First-principles data

arsenopyrite-type RuSbTe (P21/c) by r2SCAN -> calculated density 8.70 g cm⁻³, signed distance to the hull of all other phases (positive above) 18 meV per atom, energy of cohesion 4.06 eV per atom [experimental value: density = 8.87 g/cm³ (arsenopyrite type, 298 K, X-ray density)]
orthorhombic IrSi (111) surface by r2SCAN -> surface energy γ 2.06 J/m^2
orthorhombic SiP2 (Pbam, No. 55) by r2SCAN+rVV10 -> ΔH_f -0.15 eV per atom
Ti3NiO (Cmcm) by PBEsol -> calculated band gap 0.00 eV
tetragonal Be2GeSiP4 (110) surface (I-4, No. 82) by r2SCAN -> surface energy γ 1.17 J/m^2
La2InGe2 (P4/mbm), (201) surface by r2SCAN -> surface energy γ 0.85 J/m^2
rhombohedral CaMn2SnO6 (R3, No. 146) by HSE06 -> maximum local magnetic moment 4.13 μB, spontaneous magnetization 0.00 T, ferromagnetic stabilization energy relative to the lowest competing magnetic order -3 meV per magnetic atom
rhombohedral ordered MgSe0.75S0.25 (R3m, No. 160) by the RPA on the bulk modulus (on r2SCAN's orbitals) -> bulk modulus K calculated within the RPA 54.4 GPa
orthorhombic Nd2ThSi4 (Immm, No. 71) by r2SCAN -> calculated density 6.68 g cm⁻³, signed distance to the hull of all other phases (positive above) -8 meV per atom, total density of states (TDOS) at E_F 0.42 per eV per atom
sulvanite-type Cu3VTe4 (211) surface by r2SCAN+rVV10 (remark: may be polar) -> surface energy γ 0.72 J/m^2
tetragonal Co4Al (I4/m, No. 87) by r2SCAN -> magnetic moment per atom 1.30 μB per atom
BaIr2In3 (P6/mmm) by r2SCAN+rVV10 -> ΔH_f -0.26 eV per atom
CaPdBi (Pnma), (210) surface by r2SCAN -> E_vac − E_F 3.60 eV
Dy2Mo2O7 pyrochlore, u: 3.4, double counting: following, bands: pbesol, kelvin: 600 by PBEsol+DMFT at 600 K with U = 3.4 eV (remark: 4f levels left out) -> spectral weight on magnetic ions normalised to the total at the poorer edge of the DMFT energy gap, assigned 0 if there is no gap or a broad band sets it 0.00 %
tetragonal PtSe (P4_2/mmc, No. 131) by HSE06 -> ΔH_f -0.50 eV per atom
trigonal ScTi2N3 (P-3m1, No. 164) by linear response in PBEsol -> electron-phonon interaction constant λ 0.51
rhombohedral Ba2CuO2Br (R-3m, No. 166) by r2SCAN+rVV10 -> B_0 48 GPa
orthorhombic Ac3CoO6 (Cmc2_1, No. 36) by r2SCAN -> rigidity modulus 38 GPa, Young's modulus of elasticity 102 GPa
massicot (PbO) by an optimally tuned hybrid (PBE-based, with a spin-orbit correction) -> calculated smallest vertical gap minus fundamental gap at the optimally tuned hybrid level 0.30 eV
rhombohedral NaOCN (R3m, No. 160) by r2SCAN -> calculated density 1.94 g cm⁻³, signed distance to the hull of all other phases (positive above) 79 meV per atom, energy of cohesion 5.12 eV per atom [experimental value: density = 1.937 g/cm³ (F5_1 type)]
MgGeF6 (R-3) by HSE06 -> calculated band gap 8.82 eV
wurtzite MgTe by r2SCAN+rVV10 -> magnetic moment per atom 0.00 μB per atom
hexagonal ZrCo6Ge6 (10-11) surface (P6/mmm, No. 191), NSP calculation by r2SCAN -> surface energy γ 1.66 J/m^2
In2Te (P4/nmm) by r2SCAN+rVV10 -> magnetic moment per atom 0.00 μB per atom
P4Se5 (Pna21), (203) surface by r2SCAN+D4 (remark: perhaps lowered by a distortion) -> surface energy γ 0.11 J/m^2
In2S3 (Cc) by G₀W₀@r2SCAN -> lowest direct E_g^QP (G0W0 from r2SCAN) 2.53 eV, energy of the minimum direct gap above E_g in r²SCAN-based G₀W₀ 0.00 eV [experimental value: In2S3 (β, I41/amd): smallest direct gap = 2.03 eV (300 K, optical)]
trigonal TlPt2S3 (P-3m1, No. 164) by r2SCAN -> ΔH_f -0.55 eV per atom
hexagonal YHgIn (P6_3mc, No. 186) by r2SCAN -> average volume per atom 24.8 Å³/atom
wolframite-type MgWO4 (P2/c) by r2SCAN+U -> calculated band gap 3.95 eV [experimental value: optical gap = 4.17 eV (at an unstated temperature, by ultraviolet–visible spectroscopy, on a sample made by solid-state reaction)]
cobalt blue (CoAl2O4) by HSE06 -> calculated E_g (direct) 5.20 eV, calculated density 4.43 g cm⁻³, signed distance to the hull of all other phases (positive above) -61 meV per atom [experimental value: density = 4.37 g/cm³ (293 K); CoAl2O4 (Fd-3m): band gap = 3.9 eV (powder, nanostructure, diffuse reflectance)]
trigonal Rb2LiAlH6 (P-3m1, No. 164) by r2SCAN -> H2 release energy 1.06 eV per molecule, mass loss as H2 in the first decomposition step 2.39 %
B3 BeTe by r2SCAN+rVV10 -> rigidity modulus 43 GPa, Young's modulus of elasticity 104 GPa